BaAlGa (P-6m2, no. 187) was studied in PBE, where its B0 equals 36 GPa. Within PBEsol, wurtzite aluminium nitride (-2.25% uniaxial strain along [11-20]) is found to have a B0 of 212 GPa. In experiments on unstrained AlN (wurtzite, P63mc), the bulk modulus is 208 GPa. TiCuAl (I4mm, no. 107) was studied in PBEsol, where its B0 equals 133 GPa. Within PET-OMAD-S (machine-learned potential), CsCl-type CsBr (Pm-3m) is found to have a B0 of 15 GPa. As measured, it has a bulk modulus of 15.8 GPa. rocksalt common salt was studied in PET-OMAD-S (machine-learned potential), where its B0 equals 25 GPa. Experiment gives it a bulk modulus of 24.3 GPa. CsK3I4 (Pm-3m) was studied in PET-OMAD-S (machine-learned potential), where its B0 equals 12 GPa. SrBi3 (Pm-3m) was studied in LDA, where its B0 equals 52 GPa. Within PET-OMat-S (machine-learned potential), Ti2VCN2 (I4mm, no. 107) is found to have a B0 of 270 GPa. ordered Zn0.5Cd0.5S (P-4m2, no. 115) was studied in PET-OMAD-S (machine-learned potential), where its B0 equals 67 GPa. Within PET-OMAD-S (machine-learned potential), inverse perovskite La3InN is found to have a B0 of 66 GPa. rock-salt AgBr (Fm-3m) was studied in PBE, where its B0 equals 41 GPa. Measurements on AgBr (Fm-3m) find a bulk modulus of 40.5 GPa (300 K). MgAl7 (P-6m2, no. 187) was studied in EAM (force field), where its B0 equals 84 GPa. ordered GaSb0.25P0.75 (P-43m, no. 215) was studied in PET-OMAD-S (machine-learned potential), where its B0 equals 69 GPa. mercury(II) sulfide (P3121, no. 152) was studied in PBEsol, where its B0 equals 67 GPa. As measured, it has a bulk modulus of 19.4 GPa (cinnabar, diamond-anvil powder XRD). Hf2NbCN2 (I4mm, no. 107) was studied in PBEsol, where its B0 equals 290 GPa. NiAl5 (P4/mmm, no. 123) was studied in SevenNet-l3i5 (machine-learned potential), where its B0 equals 105 GPa. Within PBEsol, zirconium silicon telluride (P4/nmm, no. 129) is found to have a B0 of 74 GPa. In experiments on it, the bulk modulus is 40.9 GPa (single crystal, high-pressure single-crystal X-ray diffraction). AgSn3 (P-6m2, no. 187) was studied in PBEsol, where its B0 equals 61 GPa. Within PBEsol, GaAl2NAs2 (I-4m2) is found to have a B0 of 94 GPa. Within EAM (force field), TaWMoAl (F-43m, no. 216) is found to have a B0 of 206 GPa. Within PBEsol, ordered Zr0.5Ti0.5N (P4/mmm, no. 123) is found to have a B0 of 277 GPa. Within PET-OMAD-S (machine-learned potential), Ir3RhAl4 (Im-3m) is found to have a B0 of 219 GPa. Within PET-OMat-S (machine-learned potential), K4BeSb2 (R-3m, no. 166) is found to have a B0 of 13 GPa. ZrW3N4 (Pm-3m) was studied in PBEsol, where its B0 equals 354 GPa. Heusler ScPd2In (Fm-3m) was studied in PBEsol, where its B0 equals 137 GPa. Within PBEsol, HfNbB4 (Pmmm, no. 47) is found to have a B0 of 284 GPa. AgAl3 (I4/mmm, no. 139) was studied in PET-OMAD-S (machine-learned potential), where its B0 equals 84 GPa. Within LDA, potassium hydride (Fm-3m, no. 225) is found to have a B0 of 18 GPa. In experiments on it, the bulk modulus is 15.6 GPa (powder, high-pressure X-ray diffraction). Within PET-OMAD-S (machine-learned potential), InGa2N3 (P3m1, no. 156) is found to have a B0 of 157 GPa. Heusler ScCu2In (Fm-3m) was studied in PET-OMAD-S (machine-learned potential), where its B0 equals 101 GPa. Within PET-MAD-S 1.6 (machine-learned potential), Al2GaP2As (I-4m2, no. 119) is found to have a B0 of 74 GPa. half-Heusler HfPtGe (+2.4% uniaxial strain along [001]) was studied in PBEsol, where its B0 equals 160 GPa.